Calculated properties

Q: What does AM05 give for Al2Ta (space group P6_222, #180) (at 16 GPa)?
A: The electronic density of states near the Fermi level (within about 0.2 eV) is 0.666 states/eV per atom.

Task: estimate the DFT (PBEsol) result for BiLi2NbO6 (space group R3, #146) (remark: doubtful).
Answer: orientationally averaged effective hole mass (harmonic average) 2.218 m_e

Q: What does DFT (PBEsol) give for an ultrathin sheet of NbS2 (+3% biaxial strain in its plane) (remark: without LO-TO splitting)?
A: The maximum zone-center phonon frequency (no LO-TO splitting) is 372 cm-1.

Q: What does vdW-DF-cx give for GeIr2Mg (space group Fm-3m, #225)?
A: The min. optical phonon freq. at Γ (imag. as negative) is 141.0 cm-1.

Task: estimate the GW (G0W0@PBE) result for antifluorite Rb2Se (at 2 GPa).
Answer: calculated smallest valence-to-conduction band gap at the same k-point 3.959 eV

Q: What does LDA (VWN) give for KO6ScTi2 (space group Fm-3m, #225)?
A: The orientationally averaged effective hole mass (harmonic average) is 1.115 m_e.

Q: What does PET-MAD-S 1.6 (machine-learned potential) give for Br3IZn2 (space group P-6m2, #187) (remark: without LO-TO splitting)?
A: The maximum zone-center phonon frequency (no LO-TO splitting) is 182 cm-1.

Q: What does DFT (PBEsol) give for NbO4V (space group Cmmm, #65) (+2.25% biaxial strain in the (001) plane, other dimensions held) (remark: not the ground state)?
A: The average nearest-neighbor distance ⟨dNN⟩ is 2.000 Å, the shortest bond length from O to its first coordination sphere is 1.981 Å and the distance from O to its farthest first-shell neighbor is 2.034 Å.

Q: What does DFT (PBEsol) give for IrLi2O6Re (space group R3, #146) (+1% biaxial strain in the (0001) plane)?
A: The total energy per atom referenced to zero strain is 0.999 meV atom⁻¹ and the mean in-plane normal stress in the tension-positive convention is 1.909 GPa.

In the lab, Al0.5In0.5N (alloy, wurtzite, P63mc) shows an optical gap of 2.56 eV (film, sputtered on sapphire, degenerate n-type 10^20-10^21 cm-3, Burstein-Moss shifted).
Task: estimate the DFT (r2SCAN) result for AlInN2 (space group P3m1, #156) (-1.5% uniaxial strain along [0001]).
Answer: calculated smallest valence-to-conduction band gap at the same k-point 1.129 eV

Q: What does DFT (PBE) give for As3Sn5 (space group R3m, #160)?
A: The calculated band-gap energy is 0.00 eV.

Q: What does optB88-vdW give for Mn2SeTe (space group P3m1, #156) (spins alternating (11-20) planes)?
A: The maximum site-projected spin moment is 4.441 μ_B and the total energy relative to the ferromagnetically initialized calculation is -213.7 meV per Mn atom.

Task: estimate the DFT (PBEsol) result for STeZn2 (space group R3m, #160) (+1.6% biaxial strain in the (0001) plane, other dimensions held).
Answer: total energy per atom referenced to zero strain 4.626 meV atom⁻¹ and mean in-plane normal stress in the tension-positive convention 2.093 GPa

Task: estimate the PET-OMat-S (machine-learned potential) result for AuMn2Zn (space group P4/mmm, #123).
Answer: E_f 0.01 eV/atom

Q: What does MACE-MPA-0 (machine-learned potential) give for Co6NbTa (space group P4/mmm, #123) (+1.5% shear strain between [110] and [001])?
A: The total energy per atom referenced to zero strain is 1.259 meV atom⁻¹ and the tangential stress is 2.207 GPa.

Task: estimate the DFT (PBEsol) result for SiSn (space group F-43m).
Answer: D_calc 4.530 g/cc, average nearest-neighbor distance ⟨dNN⟩ 2.595 Å, unit cell dimension a 5.993 Å and d_min(Sn–any atom) 2.595 Å

Q: What does PBE+U give for F2Mn2O9Ti4 (space group C2/m, #12)?
A: The E_f is -3.18 eV/atom.

When RuTi (Pm-3m) at ambient pressure is measured, the volume is 14.47 Å³/atom (diffraction).
Q: What does DFT (PBEsol) give for B2 RuTi (at 2.5 GPa)?
A: The V/N is 14.0 A^3/atom.

Measurements on unstrained PtTe (R-3m) find a = 3.953, c = 19.794 Å (single crystal, 200 K, single-crystal X-ray diffraction).
Task: estimate the rev-vdW-DF2 result for PtTe (space group R-3m, #166) (+1.5% biaxial strain in the (0001) plane).
Answer: unit cell dimension a 4.045 Å, unit-cell edge length c 19.82 Å, D_calc 11.45 g/cc, average nearest-neighbor distance ⟨dNN⟩ 2.635 Å, shortest bond length from Te to its first coordination sphere 2.635 Å and distance from Te to its farthest first-shell neighbor 2.635 Å

In the lab, unstrained CoFe (Pm-3m) shows a saturation moment per atom of 2.5 μB (0 K).
Task: estimate the DFT-LDA result for CoFe (space group Cmmm, #65) (+0.75% uniaxial strain along [001]).
Answer: magnetic moment 2.16 μ_B/atom

Q: What does DFT (PBEsol) give for AgCuSi4Zr2 (space group P-4m2, #115) (+1% uniaxial strain along [110], other dimensions held)?
A: The average nearest-neighbor distance ⟨dNN⟩ is 2.612 Å, the shortest bond length from Si to its first coordination sphere is 2.543 Å and the distance from Si to its farthest first-shell neighbor is 2.810 Å.

Q: What does DFT (PBEsol) give for a sheet of MoVS3Te (+1.2% biaxial strain in its plane)?
A: The magnetic moment is 0.00 μ_B/atom.

When unstrained O2Ti (anatase, I41/amd) is measured, the highest zone-centre phonon is 639 cm⁻¹ (powder, Raman).
Task: estimate the PET-OMat-S+D3(BJ) (machine-learned potential) result for anatase O2Ti (space group I4_1/amd, #141) (+1% uniaxial strain along [110]) (remark: without LO-TO splitting).
Answer: maximum zone-center phonon frequency (no LO-TO splitting) 616 cm-1

Task: estimate the DFT (PBE) result for Cr3FeSi4 (space group R3, #146).
Answer: magnetic moment 0.35 μ_B/atom

Task: estimate the DFT (PBE) result for C3MoW2 (space group P-6m2, #187).
Answer: E_f -0.20 eV/atom

Task: estimate the DFT (PBEsol) result for CoF3K (space group P4/mmm, #123) (remark: doubtful).
Answer: electronic density of states near the Fermi level (within about 0.4 eV) 0.656 states/eV per atom

Q: What does r2SCAN+SOC give for CGe2Si2Sn (space group P3m1, #156) (-1% biaxial strain in the (0001) plane)?
A: The V/N is 19.1 A^3/atom.

Q: What does DFT (PBE) give for AlB5In2N8 (space group P3m1, #156) (+1% biaxial strain in the (0001) plane)?
A: The electronic density of states near the Fermi level (within about 0.4 eV) is 0.051 states/eV per atom, the total energy per atom referenced to zero strain is 2.080 meV atom⁻¹ and the mean in-plane normal stress in the tension-positive convention is 4.256 GPa.

As measured, unstrained VO2 (monoclinic M1, P21/c) has a band gap of 0.7 eV (approximate, insulating phase below 68 C).
Q: What does revTPSS give for VO2 (space group Pmc21) (+4.5% biaxial strain in the (001) plane) (remark: not the ground state)?
A: The calculated band-gap energy is 0.35 eV.

Task: estimate the DFT (PBE) result for Ge3Ho2Mn (space group P6/mmm, #191).
Answer: V/N 20.1 A^3/atom

Q: What does DFT (PBEsol) give for zinc blende CdSe (-1.5% biaxial strain in the (111) plane)?
A: The total energy per atom referenced to zero strain is 3.809 meV atom⁻¹ and the mean in-plane normal stress in the tension-positive convention is -1.310 GPa.

Q: What does PBE+D3(BJ) give for Al4SSe2Te (space group P3m1, #156) (on the lattice of Ga4TeSe2S)?
A: The electron effective mass is 0.42 m_e.